Computed values

Q: What does HSE06 give for Ti₅VAu₂ [P4̄m2]?
A: The mean atomic volume is 15.9 Å3/atom.

Task: estimate the r2SCAN result for Ba2SeH2 [I4/mmm].
Answer: mean atomic volume 24.3 Å3/atom

Q: What does r²SCAN+SOC give for Rb₂BiSbO₄ [C2] (+1.5% uniaxial strain along [100])?
A: The mean atomic volume is 21.2 Å3/atom.

Q: What does LDA+U give for RbFeO6Cl [P312]?
A: The mean atomic volume is 12.9 Å3/atom.

Task: estimate the PET-MAD-S 1.6 (machine-learned potential) result for Ca2TeO [P4/mmm].
Answer: mean atomic volume 24.5 Å3/atom

Q: What does r2SCAN give for chalcopyrite AgInSe2 [I-42d] (+0.5% biaxial strain in the (110) plane)?
A: The mean atomic volume is 28.2 Å3/atom.
In experiments on unstrained AgInSe2 (I-42d), the volume is 27.27 Å³/atom (diffraction).

Task: estimate the HSE06 result for TiCu₂Al [F4̄3m].
Answer: mean atomic volume 13.7 Å3/atom
Experiment gives TiCu2Al (Fm-3m) a volume of 13.66 Å³/atom (diffraction).

Task: estimate the HSE06 result for monoclinic wolframite scandium niobate (-1% uniaxial strain along [001]).
Answer: mean atomic volume 11.5 Å3/atom